With LDA, we obtain for Al2PSb in R3m (at 2 GPa) a cell volume per atom of 23.3 Å3/atom.

Calculations on Mg3ZnO4 in C2/m with PBEsol yield a cell volume per atom of 9.4 Å3/atom.

With PBEsol, we obtain for Ta3Mo2WB6 in C2 a cell volume per atom of 10.6 Å3/atom.

With SCAN+rVV10, we obtain for TiRhAs in F-43m (-1% uniaxial strain along [111]) a cell volume per atom of 16.4 Å3/atom. Measurements on unstrained TiRhAs (Pnma) find a volume of 14.88 Å³/atom (diffraction).

Calculations on B2Al2N3As in Cmm2 with HSE06 yield a cell volume per atom of 10.2 Å3/atom.

Calculations on LaRhF6 in R-3 with rev-vdW-DF2 (remark: doubtful: it relaxed to a cell whose proportions differ from the given one's by over 8%) yield a cell volume per atom of 15.1 Å3/atom.

With r2SCAN, we obtain for Ga2B3As3Sb2 in Imm2 (at 16 GPa) a cell volume per atom of 16.5 Å3/atom.

Calculations on GeSi5 in Imm2 with PBEsol yield a cell volume per atom of 20.4 Å3/atom.

Calculations on YScAlN3 in P3m1 (+1.6% uniaxial strain along [1-100]) with r2SCAN yield a cell volume per atom of 11.5 Å3/atom.

Calculations on BeCd3S4 in I-42m with MS1 yield a cell volume per atom of 22.3 Å3/atom.

With PET-OMAD-S (machine-learned potential), we obtain for Mg2TaN3 in Cmc21 a cell volume per atom of 13.2 Å3/atom.

Calculations on Cu4TiTe4 in I-42m with r²SCAN+SOC yield a cell volume per atom of 23.8 Å3/atom.

With PBEsol, we obtain for LaNi3Cu2 in P6/mmm (+1.2% biaxial strain in the (0001) plane) a cell volume per atom of 14.4 Å3/atom.

Calculations on CSi2 in C2/m with PET-OMat-S (machine-learned potential) yield a cell volume per atom of 13.4 Å3/atom.

Calculations on W2Co3Al in Cmmm with PBEsol yield a cell volume per atom of 12.3 Å3/atom.

Calculations on Sr5MgO6 in C2/m with PBEsol yield a cell volume per atom of 15.6 Å3/atom.

With WC, we obtain for AuAlS2 in I-42d a cell volume per atom of 20.6 Å3/atom.

With MACE-MPA-0 (machine-learned potential), we obtain for Ca3IrC4 in C2/m a cell volume per atom of 16.6 Å3/atom.

Calculations on Ta4NiPd5 in Cmmm with HSE12 yield a cell volume per atom of 15.4 Å3/atom.

Calculations on CsMgAgSe2 in Cmme with r2SCAN yield a cell volume per atom of 30.5 Å3/atom.

With SevenNet-l3i5 (machine-learned potential), we obtain for HfSSe in Pnma a cell volume per atom of 21.5 Å3/atom.

Calculations on InCuSn in F-43m with PBEsol yield a cell volume per atom of 21.0 Å3/atom.

With r2SCAN, we obtain for K2NaLiSSe in Pmm2 a cell volume per atom of 25.3 Å3/atom.

With r2SCAN, we obtain for RbLiZnS2 in C2/c (+3% biaxial strain in the (100) plane) a cell volume per atom of 23.0 Å3/atom.

With HSE06, we obtain for CdZn3Hg2S5Se in Cm (+1.2% biaxial strain in the (001) plane) a cell volume per atom of 23.5 Å3/atom.

Calculations on Hg2SnGeP4 in I-4 with vdW-DF3-opt1 yield a cell volume per atom of 23.9 Å3/atom.

With MACE-MPA-0 (machine-learned potential), we obtain for ZrNb2CN2 in I4/mmm a cell volume per atom of 11.7 Å3/atom.

Calculations on Al4PAs3 in Amm2 with SCAN+rVV10 yield a cell volume per atom of 22.1 Å3/atom.

Calculations on MgSiO3 post-perovskite in Cmcm (-1% uniaxial strain along [010]) with SCAN+rVV10 yield a cell volume per atom of 8.0 Å3/atom. In the lab, unstrained MgSiO3 (Pbca) shows a volume of 10.42 Å³/atom (diffraction).

With SG4, we obtain for InGa4P4Sb in R3m a cell volume per atom of 22.6 Å3/atom.

With PET-MAD-S 1.6 (machine-learned potential), we obtain for LaIr in Cmcm a cell volume per atom of 23.6 Å3/atom.

Calculations on NaZnSeH in R-3m with r2SCAN yield a cell volume per atom of 18.3 Å3/atom.